First-principles data

In experiments on CrC (Fm-3m), a = 4.03 Å (NaCl type). When chromium monocarbide (CrC) [Fm-3m] is calculated with GGA-PBEsol, the a-axis lattice constant is 4.033 Å, the ρ is 6.483 g/cm³, the mean nearest-neighbor separation is 2.016 Å, the smallest first-neighbour distance of carbon is 2.016 Å and the maximum distance from C to its first-shell neighbors is 2.016 Å.
Experimentally, unstrained Ba3SrNb2O9 (P63/mmc) has a = 6.064, c = 15.38 Å (diffraction). When Ba3SrNb2O9 [P63/mmc] (+3% biaxial strain parallel to (0001)) is calculated with r2SCAN meta-GGA, the a-axis lattice constant is 6.202 Å, the c is 15.46 Å, the ρ is 5.348 g/cm³, the mean nearest-neighbor separation is 2.173 Å, the smallest first-neighbour distance of niobium is 1.883 Å and the maximum distance from Nb to its first-shell neighbors is 1.883 Å.
We ran GGA-PBEsol on Ni7Sn [Fm-3m] (at 4.5 GPa) and found that its a-axis lattice constant is 7.107 Å, its ρ is 9.800 g/cm³, its mean nearest-neighbor separation is 2.513 Å, its smallest first-neighbour distance of tin is 2.513 Å, its maximum distance from Sn to its first-shell neighbors is 2.513 Å and its relative volume change is -2.091 %.
When Fe6CoPt2Ni [P4mm] (at 7.5 GPa) is calculated with r2SCAN meta-GGA, the a-axis lattice constant is 2.734 Å, the c is 16.15 Å, the ρ is 11.60 g/cm³, the mean nearest-neighbor separation is 2.495 Å, the smallest first-neighbour distance of nickel is 2.423 Å and the maximum distance from Ni to its first-shell neighbors is 2.923 Å.
When CuSn3O4 [P4mm] (+2% biaxial strain parallel to (001)) is calculated with r2SCAN+rVV10, the a-axis lattice constant is 3.873 Å, the c is 17.59 Å, the ρ is 6.085 g/cm³, the mean nearest-neighbor separation is 2.134 Å, the smallest first-neighbour distance of copper is 1.958 Å and the maximum distance from Cu to its first-shell neighbors is 1.967 Å.
In the lab, Cu2SiSe3 (Cc) shows a = 6.669, b = 11.797, c = 6.633 Å (single crystal, single-crystal X-ray diffraction, on the paper's own axes). In the lab, unstrained Cu2SiSe3 (β, monoclinic, Cc) shows a density of 5.237 g/cm³ (X-ray density). We ran r2SCAN meta-GGA on Cu2SiSe3 [Cc] (+3% biaxial strain parallel to (100)) and found that its a-axis lattice constant is 6.591 Å, its lattice constant b is 12.08 Å, its c is 6.880 Å, its ρ is 5.037 g/cm³, its mean nearest-neighbor separation is 2.344 Å and its smallest first-neighbour distance of selenium is 2.263 Å.
When ordered NbW0.5Mo0.5Se4 [Pmm2] is calculated with r2SCAN+D3(BJ), the a-axis lattice constant is 3.379 Å, the lattice constant b is 12.91 Å, the c is 5.853 Å, the ρ is 7.136 g/cm³, the mean nearest-neighbor separation is 2.560 Å and the smallest first-neighbour distance of niobium is 2.578 Å.
Experimentally, FeSi2 (Fm-3m) has a = 5.43 Å (γ, cubic CaF2 type, metastable phase). Experimentally, FeSi2 (Cmce) has a density of 4.75 g/cm³ (pycnometry). We ran r2SCAN meta-GGA on gamma-iron disilicide and found that its a-axis lattice constant is 5.344 Å, its ρ is 4.874 g/cm³ and its mean nearest-neighbor separation is 2.314 Å.
When C14H16N2Se6 [P-1] (at 4 GPa) is calculated with r2SCAN+D3(BJ), the a-axis lattice constant is 4.217 Å, the lattice constant b is 9.475 Å, the c is 9.767 Å, the ρ is 2.987 g/cm³, the mean nearest-neighbor separation is 1.260 Å and the average distance from the Se site to the atoms in its nearest-neighbour shell is 1.883 Å.
When WFeIr6 [P4/mmm] is calculated with GGA-PBEsol, the a-axis lattice constant is 5.401 Å, the c is 3.821 Å, the ρ is 20.75 g/cm³ and the mean nearest-neighbor separation is 2.698 Å.
Experimentally, PdMn (P4/mmm) has a = 2.877, c = 3.585 Å (diffraction). When PdMn [P4/mmm] is calculated with GGA-PBEsol (remark: doubtful: the run may have ended in a false, metastable or unconverged electronic or spin state), the a-axis lattice constant is 2.773 Å and the c is 3.627 Å.
We ran r2SCAN meta-GGA on V7Rh [I4/mmm] (-1% biaxial strain in the (001) plane) and found that its a-axis lattice constant is 4.167 Å, its c is 12.04 Å, its ρ is 7.297 g/cm³, its mean nearest-neighbor separation is 2.540 Å, its smallest first-neighbour distance of vanadium is 2.526 Å and its maximum distance from V to its first-shell neighbors is 3.068 Å.
When Ba3NiRu2Ir3As6 [F222] (+1.2% biaxial strain parallel to (100)) is calculated with r2SCAN meta-GGA, the a-axis lattice constant is 5.772 Å, the lattice constant b is 12.91 Å, the c is 17.46 Å, the ρ is 8.672 g/cm³, the mean nearest-neighbor separation is 2.633 Å and the smallest first-neighbour distance of iridium is 2.427 Å.
We ran r2SCAN meta-GGA on KTlC2O6 [R-3] and found that its a-axis lattice constant is 5.041 Å, its c is 18.94 Å, its ρ is 4.345 g/cm³ and its mean nearest-neighbor separation is 1.530 Å.
When Ta11W [Cmmm] (+3% biaxial strain in the (001) plane) is calculated with r2SCAN meta-GGA, the a-axis lattice constant is 4.799 Å, the lattice constant b is 14.40 Å, the c is 6.369 Å, the ρ is 16.40 g/cm³, the mean nearest-neighbor separation is 2.853 Å and the smallest first-neighbour distance of tungsten is 2.830 Å.
When Ti6In2N [P-3m1] is calculated with r2SCAN meta-GGA, the a-axis lattice constant is 5.932 Å, the c is 4.792 Å, the ρ is 6.035 g/cm³ and the mean nearest-neighbor separation is 2.274 Å.
We ran r2SCAN meta-GGA on PbSn2Zn2Te5 [I4mm] and found that its a-axis lattice constant is 4.438 Å, its c is 30.12 Å, its ρ is 6.792 g/cm³ and its mean nearest-neighbor separation is 2.883 Å.
We ran r2SCAN meta-GGA on Cd5Cu [Cmmm] (at 4 GPa) and found that its a-axis lattice constant is 4.216 Å, its lattice constant b is 12.50 Å, its c is 4.234 Å, its ρ is 9.313 g/cm³, its mean nearest-neighbor separation is 2.907 Å and its smallest first-neighbour distance of copper is 2.909 Å.
We ran HSE06+D3 on Sn6H16O4P2 [P-1] (+1.5% biaxial strain parallel to (100)) and found that its a-axis lattice constant is 5.650 Å, its lattice constant b is 7.640 Å, its c is 11.59 Å, its ρ is 3.055 g/cm³, its mean nearest-neighbor separation is 1.557 Å and its smallest first-neighbour distance of tin is 1.698 Å.
When Au2ZnGeS4 [Pmn21] is calculated with r2SCAN meta-GGA, the a-axis lattice constant is 7.530 Å, the lattice constant b is 7.157 Å, the c is 6.482 Å, the ρ is 6.276 g/cm³ and the mean nearest-neighbor separation is 2.276 Å.
When Cd5ZnS4Te2 [P3m1] is calculated with GGA-PBEsol, the a-axis lattice constant is 4.212 Å, the c is 20.88 Å, the ρ is 5.231 g/cm³ and the mean nearest-neighbor separation is 2.542 Å.
When Ca2IrZnC [P4/mmm] is calculated with r2SCAN meta-GGA, the a-axis lattice constant is 5.098 Å, the c is 3.845 Å, the ρ is 5.812 g/cm³, the mean nearest-neighbor separation is 2.427 Å, the smallest first-neighbour distance of iridium is 1.923 Å and the maximum distance from Ir to its first-shell neighbors is 1.923 Å.
We ran GGA-PBEsol on ScBi3Fe2O9 [C2/m] and found that its a-axis lattice constant is 16.30 Å, its lattice constant b is 5.476 Å, its c is 4.019 Å, its ρ is 8.590 g/cm³, its mean nearest-neighbor separation is 2.023 Å and its β (conventional cell) is 91.55 °.
We ran r2SCAN meta-GGA on W2CoAl3 [R-3m] (+3% biaxial strain parallel to (0001)) and found that its a-axis lattice constant is 5.131 Å, its c is 11.18 Å, its ρ is 9.918 g/cm³, its mean nearest-neighbor separation is 2.469 Å, its smallest first-neighbour distance of tungsten is 2.646 Å and its maximum distance from W to its first-shell neighbors is 3.154 Å.
We ran GGA-PBEsol on Mn3CoNi4 [P4/mmm] (+3% biaxial strain parallel to (001)) and found that its a-axis lattice constant is 2.497 Å, its c is 13.89 Å, its ρ is 8.791 g/cm³, its mean nearest-neighbor separation is 2.468 Å, its smallest first-neighbour distance of cobalt is 2.458 Å and its maximum distance from Co to its first-shell neighbors is 2.497 Å.
When ordered In0.25Ga0.75P0.5As0.5 [Cm] is calculated with r2SCAN meta-GGA, the a-axis lattice constant is 13.29 Å, the lattice constant b is 4.004 Å, the c is 6.957 Å, the ρ is 4.880 g/cm³, the mean nearest-neighbor separation is 2.404 Å and the β (conventional cell) is 99.91 °.
We ran HSE06+D3 on Ga2Te2S3 [C2/m] and found that its a-axis lattice constant is 13.17 Å, its lattice constant b is 3.722 Å, its c is 9.350 Å, its ρ is 4.394 g/cm³, its mean nearest-neighbor separation is 2.448 Å and its β (conventional cell) is 126.0 °.
When Cu2C3S3 [P-1] (at 6 GPa) is calculated with r2SCAN meta-GGA, the a-axis lattice constant is 3.668 Å, the lattice constant b is 7.803 Å, the c is 8.122 Å, the ρ is 4.103 g/cm³, the mean nearest-neighbor separation is 1.727 Å and the smallest first-neighbour distance of sulfur is 1.727 Å.
Experiment gives Cu3Ge (Pmmn) a = 4.2 Å (on the paper's own axes). When orthorhombic tricopper germanide is calculated with r2SCAN meta-GGA, the a-axis lattice constant is 4.178 Å, the lattice constant b is 5.237 Å, the c is 4.529 Å, the ρ is 8.824 g/cm³, the mean nearest-neighbor separation is 2.570 Å and the smallest first-neighbour distance of copper is 2.562 Å.
We ran GGA-PBE on Sm3MnAs2 [Pnma] and found that its a-axis lattice constant is 11.64 Å, its lattice constant b is 4.195 Å and its c is 11.62 Å.
We ran r2SCAN meta-GGA on La4Ni6Au2SiGe7 [I-42m] (-1% biaxial strain in the (001) plane) and found that its a-axis lattice constant is 5.936 Å, its c is 20.01 Å, its ρ is 8.659 g/cm³, its mean nearest-neighbor separation is 2.576 Å, its smallest first-neighbour distance of gold is 2.548 Å and its maximum distance from Au to its first-shell neighbors is 2.549 Å.
We ran r2SCAN meta-GGA on Mg4TiSnO8 [P-1] (-1% biaxial strain parallel to (001)) and found that its a-axis lattice constant is 5.638 Å, its lattice constant b is 5.944 Å, its c is 6.037 Å, its ρ is 3.887 g/cm³, its mean nearest-neighbor separation is 1.948 Å and its smallest first-neighbour distance of oxygen is 1.936 Å.